Simulation summary

compound  space group  system  method  result  measured
platinum monosilicide  P6_3/mmc, no. 194  -  PBEsol  volume 15.7 Å³/atom  PtSi (Pnma): volume = 14.79 Å³/atom (diffraction)
2H delafossite copper indium oxide  -  -  r2SCAN  volume 13.7 Å³/atom  CuInO2 (R-3m): volume = 13.60 Å³/atom (diffraction)
Ti3HfCP3  R3m, no. 160  -3% uniaxial deformation along [0001]  PBE  mean transverse strain 1.002 %  -
B3 aluminium phosphide  -  -  GW (G0W0 from PBE)  computed smallest direct gap 4.091 eV  smallest direct gap = 3.6 eV (298 K)
HgPBr  Cm  -0.75% biaxial strain in the (001) plane  PBE+D3(BJ)  volume 28.2 Å³/atom  -
ordered ZnS0.5Se0.5  R-3m, no. 166  -  vdW-DF  density of states within about 0.2 eV of the Fermi level 0.160 states/eV per atom; mean Fermi velocity 3.392 10⁵ m/s  -
Hf2VSnSe8  P-3m1, no. 164  [11-20]–[1-100] shear strain: +3%  PBE+D3(BJ)  magnetic moment 0.09 μB/atom  -
silver bismuth disulfide  P3m1, no. 156  -  r2SCAN  computed band gap 1.50 eV  AgBiS2 (alloy, Fm-3m): band gap = 0.98 eV (295 K, UV-Vis-NIR absorption)